Calculated properties

crystal; symmetry; case; theory; result; observed
Zr₃Ge₃N₈; C2, No. 5; (100) in-plane biaxial strain of +1%; B3LYP; calculated band gap 3.13 eV; -
hafnium silicate (HfSiO₄); F4̄3m, No. 216; -; PW91; volume 23.7 Å³/atom; HfSiO4 (I41/amd): volume 10.73 Å³/atom (diffraction)